Simulation summary

We ran PBEsol on Ir1 Ru1 in #187 and found that its length of lattice vector a is 2.706 angstrom, its unit-cell edge length c is 4.318 angstrom, its volumetric mass density is 17.79 g/cm³ and its average nearest-neighbor distance is 2.665 angstrom. When Cd2 Se1 Te1 in #160 is calculated with BLYP, the E_form is -0.61 eV atom⁻¹. When Ca2BiNbO6 in P4/mmm is calculated with PBE, the E_form is -2.10 eV atom⁻¹. When Hf2 N6 Nb3 V1 in #156 is calculated with MACE-MPA-0 (machine-learned potential), the modulus of rigidity (Hill average) is 91.43 GPa, the E_Hill is 245.9 GPa, the c11 is 386.1 GPa, the c12 is 191.2 GPa, the c13 is 223.2 GPa and the c33 is 329.6 GPa. As measured, VRu (Pm-3m) has a volume of 13.37 Å³/atom (diffraction). We ran PET-OMat-S (machine-learned potential) on B2 VRu and found that its atomic volume is 13.6 Å³ per atom. We ran LDA on Mo1 Si4 Ti2 Zr1 in #6 and found that its E_form is -0.70 eV atom⁻¹. When TiHI in P63/mmc is calculated with LDA, the N(E) within ~0.2 eV of EF is 1.183 states/eV per atom and the highest spin magnetic moment among all atomic sites is 0.000 μB. We ran PET-MAD-S 1.6 (machine-learned potential) on 2H-gallium antimonide (optimized starting from the Cmc2_1 phase) and found that its atomic volume is 28.9 Å³ per atom. We ran r2SCAN on Co2 Si1 V1 in #225 (at the lattice parameters of Co₂FeSi) and found that its magnetization M is 0.75 μB/atom. When Ga1 In2 P3 in #119 (at the lattice parameters of In₂GaAs₃) is calculated with PBEsol, the νH is 0.173, the polycrystalline longitudinal sound velocity is 4.561 km s⁻¹, the transverse sound velocity vt of the polycrystalline aggregate is 2.868 km s⁻¹ and the Debye temperature from elastic wave velocities is 315.9 K. When Mn1 O6 Sr2 Ti1 in #123 (-1.2% [110] uniaxial strain) is calculated with PBEsol (remark: not the ground state), the highest spin magnetic moment among all atomic sites is 2.318 μB, the E(ε) − E(0) is 1.538 meV atom⁻¹ and the uniaxial tensile stress (negative in compression) is -3.556 GPa. We ran rSCAN on Al1 In1 O6 Sc2 in #146 (R3 chemical order, 23% hetero-pairs) (remark: doubtful: it includes the strain energy of another functional's geometry) and found that its energy difference ΔE with respect to the R3 arrangement having 46% dissimilar-atom pairs is 13.78 meV atom⁻¹. When Al1 Mo1 Ta1 Ti1 in #216 is calculated with PBE, the E_form is -0.22 eV atom⁻¹. When Mo1 S8 Sn1 Zr2 in #10 is calculated with rVV10, the volumetric mass density is 3.980 g/cm³, the average nearest-neighbor distance is 2.524 angstrom, the length of lattice vector a is 6.493 angstrom, the unit-cell edge length b is 3.621 angstrom, the unit-cell edge length c is 11.80 angstrom and the cell angle beta (conventional cell) is 100.8 °. When BiNbO4 in Cmmm is calculated with mBJ, the conduction-band effective mass is 0.72 m₀. We ran SevenNet-l3i5+D3(BJ) (machine-learned potential) on Na2TaNbO6 in R3 and found that its c44 is 42.95 GPa, its νH is 0.304, its polycrystalline longitudinal sound velocity is 5.810 km s⁻¹, its transverse sound velocity vt of the polycrystalline aggregate is 3.082 km s⁻¹ and its Debye temperature from elastic wave velocities is 446.9 K.